Simulation summary

[DFT (PBEsol)] SrCuAgSiSSe3 (space group P1): energy of formation = -0.8 eV per atom
[HSE06 hybrid DFT] Al4BSb5 (space group Imm2) (remark: doubtful): mean electron mass = 0.20 electron masses
[rVV10] Zr3SSeTe4 (space group P3m1): density of states within about 0.2 eV of the Fermi level = 0.243 states/eV per atom
[HISS] Ti6Ga2O (space group P-3m1): calculated band gap = 0.0 eV
[DFT (PBEsol)] zinc hexafluorotitanate (space group R-3) (remark: without LO-TO splitting): top optical phonon = 653 cm⁻¹
[HSE06+D3(BJ)] ScBi3Se2Te4 (space group Pm): energy of formation = -0.7 eV per atom
[r2SCAN meta-GGA] CsNaGe2H6 (space group Pm) (remark: without LO-TO splitting): top optical phonon = 1849 cm⁻¹
[PBEsol+DMFT] MnNiF6 (space group R-3): largest lasting moment of a d shell in the paramagnet = 2.957 μB, largest instantaneous moment of a d shell = 3.081 μB
[PBEsol on HSE06 bands+SOC] InGaN2 (space group I-42d): hole mobility at 300 K (in the basal plane) = 66.68 cm²/(V s), hole mobility at 300 K (along c) = 73.33 cm²/(V s), hole mobility at 300 K (in the strained plane, on average) = 66.68 cm²/(V s), hole mobility at 300 K (normal to the strained plane) = 73.33 cm²/(V s)
[evGW@r2SCAN] RbKAu2C4 (space group P-4m2): calculated band gap = 4.1 eV
[AM05] Rb4KH5 (space group R-3m), -3% biaxial strain in the (0001) plane, other dimensions held: calculated smallest direct gap = 2.872 eV
[r2SCAN meta-GGA] Ca2AuNi2 (space group Immm): resistivity at 300 K = 14 μΩ cm
[r2SCAN-L] CdAg5 (space group F-43m): volume = 19 Å³ per atom
[DFT (PBEsol)] K3Cu3P2 (space group R-3m), at 2 GPa (remark: without LO-TO splitting): top optical phonon = 391 cm⁻¹
[DFT (PBEsol)] Zn6S3Se2Te (space group P-4m2): shear modulus (Hill average) = 30.13 GPa, Young's modulus (Hill average) = 78.76 GPa, elastic constant C11 = 118.0 GPa, elastic constant C12 = 32.07 GPa, elastic constant C13 = 55.10 GPa
[r2SCAN meta-GGA] chalcopyrite AgGaS2 (space group I-42d): elastic constant C44 = 23.91 GPa, Poisson's ratio (Hill average) = 0.366, longitudinal speed of sound in a polycrystal = 4.552 km/s, transverse speed of sound in a polycrystal = 2.090 km/s, elastic Debye temperature = 252.1 K [lab value: C44 = 24.1 GPa (tetragonal, single crystal, 298 K), Poisson's ratio = 0.37, Debye temperature = 255 K]
[DFT-LDA] CuGePS (space group R3m), +1.12% shear strain between [1-100] and [11-20]: density of states within about 0.2 eV of the Fermi level = 0.078 states/eV per atom
[MACE-MPA-0 (machine-learned potential)] Y2Hf2O7 (space group C2/m): volume = 17 Å³ per atom
[DFT (PBEsol)] GeSi6C (space group R3m), +0.8% uniaxial strain along [1-100]: lowest optical phonon at the zone centre (negative if imaginary) = 82.61 cm⁻¹
[PBEsol+SOC] Fe2Co (space group Fd-3m): density of states within about 0.2 eV of the Fermi level = 1.305 states/eV per atom, largest spin moment on one atom = 1.805 μB, largest orbital moment on one atom, in size = 0.097 μB
[optB88-vdW] Li2TiSe3 (space group Imm2) (remark: doubtful): hole mass (harmonic mean over directions) = 1.497 m_e
[r2SCAN meta-GGA] sodium gallate (space group R-3m): calculated smallest direct gap = 1.878 eV
[MS1] BaSb2O6 (space group P4/mmm), +1% biaxial strain in the (001) plane: volume = 14 Å³ per atom [lab value: unstrained BaSb2O6 (P-31m): volume = 15.59 Å³/atom (294 K, diffraction)]
[r2SCAN meta-GGA] VFe3Se4 (space group P-43m) (remark: doubtful): net moment = 1.1 μB per atom